Computed values

1. LaFeSi [P4/nmm], -4.5% uniaxial strain along [001], other dimensions held: r²SCAN (remark: without LO-TO splitting) highest phonon wavenumber at q = 0 (without LO–TO splitting) 384 cm^-1
2. hexagonal ScPbSbBr₂ [P6̄m2, No. 187]: rVV10 (remark: without LO-TO splitting) highest phonon wavenumber at q = 0 (without LO–TO splitting) 285 cm^-1
3. SnSSe, sheet, -0.8% biaxial strain in its plane: GGA-PBEsol (remark: without LO-TO splitting) highest phonon wavenumber at q = 0 (without LO–TO splitting) 332 cm^-1
4. orthorhombic Hf₂TiCN₂ [Imm2, No. 44]: PET-OMat-S (machine-learned potential) (remark: without LO-TO splitting) highest phonon wavenumber at q = 0 (without LO–TO splitting) 630 cm^-1
5. zirconium disulphide (ZrS₂), 2D sheet, uniaxial strain ε_xx = +1.5%, x ∥ shortest lattice vector: PET-MAD-S 1.6 (machine-learned potential) (remark: without LO-TO splitting) highest phonon wavenumber at q = 0 (without LO–TO splitting) 333 cm^-1
6. Sn2Ge7Pb3 [P3m1]: MACE-MPA-0 (machine-learned potential) (remark: without LO-TO splitting) highest phonon wavenumber at q = 0 (without LO–TO splitting) 237 cm^-1
7. Co2HfSi2 [I4/mmm], +1.6% uniaxial strain along [001]: GGA-PBEsol (remark: without LO-TO splitting) highest phonon wavenumber at q = 0 (without LO–TO splitting) 520 cm^-1
8. trigonal InGa₃SeS₃ [P3m1, No. 156], uniaxial strain ε = -2% along [0001]: PBE+D3(BJ) (remark: without LO-TO splitting) highest phonon wavenumber at q = 0 (without LO–TO splitting) 336 cm^-1
9. L12 Fe3Al [Pm-3m]: SevenNet-l3i5 (machine-learned potential) (remark: without LO-TO splitting) highest phonon wavenumber at q = 0 (without LO–TO splitting) 351 cm^-1
10. tetragonal mercury zinc telluride (Hg₃ZnTe₄) [P4̄m2, No. 115], -1.2% (001) biaxial strain: Stillinger-Weber (force field) (remark: without LO-TO splitting) highest phonon wavenumber at q = 0 (without LO–TO splitting) 259 cm^-1
11. rhombohedral magnesium germanium nitride (MgGeN₂) [R3m, No. 160]: GGA-PBEsol (remark: without LO-TO splitting) highest phonon wavenumber at q = 0 (without LO–TO splitting) 820 cm^-1
12. tetragonal strontium lanthanum gallate (SrLaGaO₄) [I4mm, No. 107], -1% (100) biaxial strain: GGA-PBEsol (remark: without LO-TO splitting) highest phonon wavenumber at q = 0 (without LO–TO splitting) 683 cm^-1; vs experiment: unstrained SrLaGaO4 (alloy, I4/mmm): highest zone-centre phonon = 663.2 cm⁻¹ (300 K, infrared reflectance fit)
13. Ge5Si7 [Cm]: PET-MAD-S 1.6 (machine-learned potential) (remark: without LO-TO splitting) highest phonon wavenumber at q = 0 (without LO–TO splitting) 482 cm^-1
14. yttrium zirconium chloride (YZrCl₂), 2D sheet, strained +1.2% along both in-plane axes: GGA-PBE (remark: without LO-TO splitting) highest phonon wavenumber at q = 0 (without LO–TO splitting) 286 cm^-1
15. alpha-elemental tin [Fd3̄m, No. 227], -1.5% (001) biaxial strain: GFN1-xTB (tight binding) (remark: without LO-TO splitting) highest phonon wavenumber at q = 0 (without LO–TO splitting) 219 cm^-1; vs experiment: Sn (diamond cubic (alpha-Sn), Fd-3m): highest zone-centre phonon = 198 cm⁻¹ (film, 300 K, Raman spectroscopy)
16. zinc-blende SiGe, -1.6% (110) biaxial strain: GGA-PBEsol (remark: without LO-TO splitting) highest phonon wavenumber at q = 0 (without LO–TO splitting) 420 cm^-1; vs experiment: Si0.5Ge0.5 (diamond-type random alloy, Fd-3m): highest zone-centre phonon = 490 cm⁻¹ (film, 300 K, Raman scattering)
17. B2 AlPd [Pm-3m], +1.6% uniaxial strain along [110], other dimensions held: MEAM (force field) (remark: without LO-TO splitting) highest phonon wavenumber at q = 0 (without LO–TO splitting) 259 cm^-1
18. YBi2O4Cl [P4/mmm], +0.75% uniaxial strain along [001]: GGA-PBE (remark: without LO-TO splitting) highest phonon wavenumber at q = 0 (without LO–TO splitting) 519 cm^-1
19. orthorhombic Sn₂NF₄I [Pmmm, No. 47]: PET-MAD-S 1.6 (machine-learned potential) (remark: without LO-TO splitting) highest phonon wavenumber at q = 0 (without LO–TO splitting) 789 cm^-1
20. cubic silver tantalate, -1% (001) biaxial strain: LDA (remark: without LO-TO splitting) highest phonon wavenumber at q = 0 (without LO–TO splitting) 640 cm^-1
21. orthorhombic AlGaPAs [Pmm2, No. 25]: GGA-PBEsol (remark: without LO-TO splitting) highest phonon wavenumber at q = 0 (without LO–TO splitting) 422 cm^-1
22. ZrTe2 [P-3m1], +2% biaxial strain in the (0001) plane: PBE+D3(BJ) (remark: without LO-TO splitting) highest phonon wavenumber at q = 0 (without LO–TO splitting) 217 cm^-1
23. titanium(IV) oxide-II [Pbcn, No. 60], uniaxial strain ε = +1.6% along [001]: GFN1-xTB (tight binding) (remark: without LO-TO splitting) highest phonon wavenumber at q = 0 (without LO–TO splitting) 703 cm^-1; vs experiment: unstrained TiO2 (rutile, P42/mnm): highest zone-centre phonon = 826 cm⁻¹ (B2g, highest Raman-active mode)
24. TiTaRu2 [Fm-3m], at 6 GPa: revPBE (remark: without LO-TO splitting) highest phonon wavenumber at q = 0 (without LO–TO splitting) 228 cm^-1